PBEsol run on KLiTa₂O₆ (space group Pmm2, no. 25) finished: compression modulus = 176 GPa
r2SCAN run on Ti₆PdCd (space group Pm3̄, no. 200) finished: EPC constant λ = 0.593, electronic mean free path ℓ at room temperature = 2.119 nm
LDA run on Nb₄GaSi (space group I422, no. 97) finished: DOS near EF (about ±0.2 eV) = 0.683 states/eV per atom
SG4 run on Ti₂N₂S (space group I4/mmm, no. 139), at the lattice parameters of Hf₂N₂S finished: frequency of the lowest Γ-point optical mode (negative values denote imaginary frequencies) = -155.7 cm⁻¹
LDA (VWN) run on trigonal Se (space group P3₁21, no. 152) finished: calculated band gap = 0.78 eV [measured: band gap 1.74 eV (hexagonal, 300 K)]
HISS+SOC run on LaW₂Al₄ (space group I4/mmm, no. 139) finished: calculated band gap = 0.00 eV
WC run on hexagonal InFeO3 (space group P63/mmc), at 12 GPa (remark: not the ground state) finished: DOS near EF (about ±0.2 eV) = 0.687 states/eV per atom, spin polarization P close to the Fermi level = -74.31 %, maximum local spin moment = 2.358 μB
HSE06 run on KSbS2 (space group P-3m1) finished: calculated band gap = 1.26 eV [measured: KSbS2 (C2/c): band gap 1.67 eV (polycrystal, 300 K, database entry flagged as not calculated)]
r2SCAN+SOC run on TaSi₃C₄ (space group P3m1, no. 156) (remark: doubtful: it includes the strain energy of another functional's geometry) finished: enthalpy of formation = -0.16 eV per atom
PET-OMAD-S (machine-learned potential) run on Sr2CuO3 (space group Immm), -2% biaxial strain in the (010) plane (remark: without LO-TO splitting) finished: highest optical phonon frequency at Γ = 527 cm⁻¹
PBEsol run on RbAgZrF₆ (space group P312, no. 149) finished: compression modulus = 21 GPa
PET-OMAD-S+D3(BJ) (machine-learned potential) run on CuGaBr₄ (space group I4̄, no. 82) finished: mean atomic volume = 25.8 Å³ per atom
r2SCAN+D3(BJ) run on RbHS (space group I4/m, no. 87) finished: frequency of the lowest Γ-point optical mode (negative values denote imaginary frequencies) = 50.42 cm⁻¹, one-third of the trace of the high-frequency dielectric tensor = 3.186, polarization-averaged long-wavelength refractive index = 1.785, optical anisotropy Δn (ne − no) = -0.070
SevenNet-l3i5 (machine-learned potential) run on HfZnNiAl (space group F-43m) finished: polycrystalline longitudinal sound velocity = 3.957 km s⁻¹, S-wave velocity of the polycrystalline material = 1.282 km s⁻¹, elastic-constant Debye temperature TD = 176.0 K
HSE03 run on K₂PdH₆ (space group Fm3̄m, no. 225) finished: calculated minimum direct band gap = 4.308 eV
PBEsol run on MgTe (space group Fm3̄m, no. 225) finished: average κL at room temperature = 5.651 W/mK, direction-averaged lattice contribution to the thermal conductivity at room temperature with every element isotopically pure = 5.771 W/mK